Simulation summary

Within r2SCAN meta-GGA, the (11-20) facet of GaBP2 [P3m1] (5.2 Å thick) is found to have an ionization potential of 5.45 eV. Within r2SCAN+rVV10, an ultrathin sheet of AuTlBr4 [C2/m] (4-layer) is found to have a conduction band minimum below the vacuum level of 5.97 eV. Within r2SCAN+SOC, an Al_In center in ZrIr2In [I4/mmm] (1 in every 8 substituted) (remark: doubtful: it includes the strain energy of another functional's geometry) is found to have a substitution energy E_sub of -1.08 eV. Within DFT (PBEsol), a Zr_In⁰ center in Zr3InCN [P-3m1] (36 atoms per supercell, pure elements as reference) is found to have a formation energy E_f of 1.25 eV. A sheet of MnTeMoO6 was studied in HSE03, where its computed largest gap near EF equals 2.419 eV, its computed HOMO-LUMO gap equals 2.419 eV and its max. atomic spin moment ms equals 4.367 μ_B. LaRhSn2 [Cmcm] was studied in DFT (PBEsol), where its formation energy equals -0.80 eV/atom. A Pt_Au center in Nb3Au2 [I4/mmm] (1 in every 10 substituted) was studied in DFT-LDA, where its mean density of states in a window of roughly ±0.4 eV centred on EF equals 0.703 states/eV per atom. Within GFN1-xTB (tight binding), an In_Ge center (next to 1 C) in ordered Ge0.4Si0.6C [P1] (1 in every 8 substituted) is found to have a mean density of states in a window of roughly ±0.4 eV centred on EF of 0.104 states/eV per atom. A Cu_Ti⁰ center in HfTiCu2Ge4 [P4mm] (32 atoms per supercell, pure elements as reference) was studied in DFT (PBEsol), where its formation energy E_f equals 3.03 eV. Within HISS, the (010) surface of Hf2N2O [P21/m] (3.4 Å film) is found to have a computed E_gap of 3.88 eV. Within DFT (PBEsol), Cr substituting for Bi in Ba2BiTaO6 [C2/m] (1 in 4) is found to have a net μ_spin per cell of 3 μ_B and a max. atomic spin moment ms of 2.463 μ_B. CaAl3Ge [P1] was studied in DFT (PBEsol), where its a-axis length equals 4.149 Å, its b lattice parameter equals 4.366 Å and its length of lattice vector c equals 6.270 Å. ZrTa2AlC2 [P63/mmc] was studied in HSE06 hybrid DFT, where its mean density of states in a window of roughly ±0.4 eV centred on EF equals 0.235 states/eV per atom. Within r2SCAN+rVV10, an ultrathin sheet of NbSe2IBr [P-1] (1-layer-thick film) is found to have an electron band mass of 0.84 m_0. Within r2SCAN meta-GGA, a Na_Hf center in ordered Hf0.5Zr0.5N [Pmmn] (1 in every 8 substituted) is found to have a substitution energy E_sub of 2.97 eV. Within DFT (PBEsol), a neutral Rh-on-Co antisite (next to 8 Co and 4 Ni) in RhCo2Ni [P4mm] (32-atom cell) is found to have a mean density of states in a window of roughly ±0.4 eV centred on EF of 1.351 states/eV per atom, a spin polarisation near the Fermi level of -26.81 %, a net μ_spin per cell of 34.92 μ_B and a max. atomic spin moment ms of 1.790 μ_B. Within DFT (PBEsol), TiAl2 [P2/m] is found to have a mean atomic volume of 15.6 Å³/atom. Measurements on TiAl2 (Cmmm) find a volume of 16.09 Å³/atom (diffraction). Within HSE06 hybrid DFT, the (1 0 0) facet of SrMg2Ag4 [I4/mmm] (3.6 Å thick) (remark: doubtful) is found to have a mean density of states in a window of roughly ±0.2 eV centred on EF of 0.452 states/eV per atom. An ultrathin sheet of ZnBi2F12 was studied in BEEF-vdW, where its conduction band minimum below the vacuum level equals 8.40 eV. The (0 1 0) facet of CoTiRhSe4 [Cm] (7.0 Å thick) was studied in MACE-MPA-0 (machine-learned potential), where its surface energy equals 0.53 J/m^2. An Ag_Cu center in La2Cu2Ga [C2/m] (1 in every 14 substituted) was studied in r2SCAN meta-GGA, where its a-axis length equals 7.051 Å, its b lattice parameter equals 9.206 Å, its length of lattice vector c equals 4.352 Å, its mean distance between the dopant and its 10 nearest neighbours equals 3.044 Å and its volumetric strain based on volume per atom equals 1.341 %. Within DFT (PBEsol), the (1 0 0) facet of barium trisulfide [Aea2] (6.8 Å thick) is found to have an ionization potential of 4.50 eV. Within r2SCAN0, a V_Al⁰ center (site 1 of 2) in Al2TaNbO8 [Cm] (supercell of 36 atoms) is found to have a computed HOMO-LUMO gap of 3.294 eV, a net μ_spin per cell of 3 μ_B and a max. atomic spin moment ms of 0.795 μ_B. A B_P center in LaCo2SiP [I4mm] (1 in every 5 substituted) was studied in PBEsol+DMFT, where its largest long-lived d-shell local moment in the paramagnetic state equals 0.243 μ_B and its largest instantaneous d-shell magnetic moment equals 1.399 μ_B.